Simulation summary

KLi4NbO5 (P-1), -1.5% biaxial strain in the (001) plane by PET-OMAD-S+D3(BJ) (machine-learned potential) → atomic volume 10.1 Å³ per atom
2H-WTe2 by optB88-vdW → atomic volume 26.8 Å³ per atom
Zr3Ga2 (P4/mbm) by PET-OMat-S (machine-learned potential) → atomic volume 20.1 Å³ per atom [lab value: volume 19.94 Å³/atom (diffraction)]
CdHgZn2S4 (P3m1), at 4 GPa by MACE-MPA-0 (machine-learned potential) → atomic volume 22.0 Å³ per atom
wurtzite AlN (P63mc), -1.5% uniaxial strain along [11-20] by MACE-MPA-0+D3(BJ) (machine-learned potential) → atomic volume 10.4 Å³ per atom [lab value: unstrained AlN (P63mc): volume 10.43 Å³/atom (diffraction)]
MnAu (Pm-3m) by vdW-DF → atomic volume 17.5 Å³ per atom
MgZnGe2O6 (R3) by GGA-PBEsol → atomic volume 9.9 Å³ per atom
MgCd (Pm-3m) by r²SCAN → atomic volume 20.9 Å³ per atom [lab value: MgCd (Pmma): volume 21.31 Å³/atom (diffraction)]
hcp Nb by GGA-PBEsol → atomic volume 18.0 Å³ per atom [lab value: Nb (Im-3m): volume 18.07 Å³/atom (diffraction)]
HfZrVTe6 (P3m1), +3% uniaxial strain along [1-100] by PBE+D3(BJ) → atomic volume 27.0 Å³ per atom
NbWS4 (Cm), -3% uniaxial strain along [010] by optB88-vdW → atomic volume 18.7 Å³ per atom
LuTaO4 (P21) by PW91 → atomic volume 11.9 Å³ per atom [lab value: LuTaO4 (P2/c): volume 11.92 Å³/atom (diffraction)]
AuGaOS (P3m1) by SevenNet-l3i5 (machine-learned potential) → atomic volume 16.8 Å³ per atom
CaTaSbO6 (F-43m) by MACE-MPA-0+D3(BJ) (machine-learned potential) → atomic volume 13.6 Å³ per atom
zinc-blende BeS (F-43m) by PET-OMAD-S (machine-learned potential) → atomic volume 14.2 Å³ per atom
Sb2Te3 (R-3m), -3% biaxial strain in the (0001) plane by LDA → atomic volume 30.5 Å³ per atom [lab value: unstrained Sb2Te3 (R-3m): volume 31.97 Å³/atom (302 K, diffraction)]
Ga2Al5 (C2/m) by PET-OMAD-S (machine-learned potential) → atomic volume 16.4 Å³ per atom
cubic GeSe by PW91 → atomic volume 22.6 Å³ per atom [lab value: GeSe (Pnma): volume 22.91 Å³/atom (diffraction)]
In4NPAs2 (R3m), -4.5% uniaxial strain along [0001] by GGA-PBE → atomic volume 24.7 Å³ per atom
SiWO5 (I4mm) by GGA-PBEsol → atomic volume 14.8 Å³ per atom
2H-PbI2 by LDA → atomic volume 39.0 Å³ per atom [lab value: volume 41.79 Å³/atom (diffraction)]
CoNi2Cu (Cmmm) by MACE-MPA-0 (machine-learned potential) → atomic volume 11.2 Å³ per atom
RuAs (P63mc) by GGA-PBEsol → atomic volume 19.9 Å³ per atom
Eu3Pd4Ag2Sb5 (Pmmn) by PBE+U → atomic volume 24.0 Å³ per atom
Fe5SbO8 (C2) by PBE+U → atomic volume 12.1 Å³ per atom
RuNi3Si8 (P4/mmm) by GFN1-xTB (tight binding) → atomic volume 15.2 Å³ per atom
Ti2AuCuSi4 (P-4m2) by MACE-MPA-0 (machine-learned potential) → atomic volume 14.5 Å³ per atom
PtPdSe2S2 (P21/c), -0.8% biaxial strain in the (001) plane by GGA-PBEsol → atomic volume 20.6 Å³ per atom
PbGe (F-43m) by PET-OMAD-S (machine-learned potential) → atomic volume 31.6 Å³ per atom
TaVSe5 (I4mm), at 2 GPa by GGA-PBE → atomic volume 35.7 Å³ per atom
KSrVO4 (Pnma) by PET-OMAD-S (machine-learned potential) → atomic volume 15.2 Å³ per atom [lab value: volume 15.30 Å³/atom (diffraction)]
Hf3Si3N8 (C2), at 20 GPa by GGA-PBEsol → atomic volume 10.3 Å³ per atom